Computed values

[DFT (PBEsol)] AuCu3-type YSn3 [Pm-3m] (remark: doubtful): D(E) averaged from about 0.2 eV below to about 0.2 eV above E_F = 0.485 states/eV per atom
[optB88-vdW] gold silver antimonide Au5Ag4Sb [P3m1]: D(E) averaged from about 0.2 eV below to about 0.2 eV above E_F = 0.264 states/eV per atom
[PET-MAD-S 1.6 (machine-learned potential)] Na2CAs2 [I4/mmm]: enthalpy of formation = 0.14 eV atom⁻¹
[PET-OMAD-S (machine-learned potential)] niobium zirconium tungsten carbide NbZrW2C4 [P2/m]: atomic volume = 10.9 Å³/atom
[hybrid DFT (HSE06)] calcium potassium selenide CaK2Se2 [P-3m1], +0.8% (10-10) biaxial strain: lattice parameter c = 8.207 angstrom, theoretical density = 2.851 g cm⁻³, average distance from each atom to its closest neighbor = 3.091 angstrom, minimum distance from Ca to its nearest neighbors = 3.124 angstrom, distance from Ca to its farthest first-shell neighbor = 3.167 angstrom, strain along the (10-10) plane normal = -0.726 %
[DFT (PBEsol)] Hg4Zn2Se5Te [P3m1]: atomic volume = 27.7 Å³/atom
[hybrid DFT (HSE06)] Pd3Ni3GeSi5 [P4mm], -2.4% uniaxial strain parallel to [110]: atomic volume = 12.8 Å³/atom
[DFT (PBEsol)] Na3SiH7 [P4/mbm]: direction-averaged hole mass m_h (harmonic mean) = 3.118 m_0
[HSE06+D3(BJ)] C12H14N4O6Zn [P-1], at a pressure of 0.5 GPa (remark: doubtful): direction-averaged hole mass m_h (harmonic mean) = 3.355 m_0
[DFT (PBEsol)] vanadium chromium carbide V2Cr2C3 [C2/m], +1.5% (001) biaxial strain, out-of-plane dimension fixed: D(E) averaged from about 0.2 eV below to about 0.2 eV above E_F = 0.674 states/eV per atom, E(ε) − E(0) = 7.127 meV/atom, average in-plane stress (tensile positive) = 8.297 GPa
[hybrid DFT (HSE06)] CuAlSe2 [R3m]: theoretical band gap E_g = 0.22 eV; vs observed: CuAlSe2 (I-42d): band gap = 2.67 eV (295 K)
[DFT (r2SCAN)] intermetallic La2W [I4/mmm]: enthalpy of formation = 0.62 eV atom⁻¹
[r²SCAN-L] CoNi4 [R-3m], +2.4% uniaxial strain along [0001]: theoretical band gap E_g = 0.00 eV
[r²SCAN+D3(BJ)-ATM] Ba3OS2 [P-3m1], P-3m1 order with 17% unlike pairs: E − E(P-3m1 order, 33% unlike pairs) = -1.147 meV/atom
[hybrid DFT (HSE06)] intermetallic Nb2Pd [Fmmm]: K_0 = 197 GPa
[PET-OMat-S (machine-learned potential)] ZrNb2SiC4 [R3m]: single-crystal elastic constant C11 = 177.4 GPa, single-crystal elastic constant C12 = 410.1 GPa, single-crystal elastic constant C13 = 149.8 GPa, single-crystal elastic constant C33 = 441.7 GPa, single-crystal elastic constant C44 = -576.4 GPa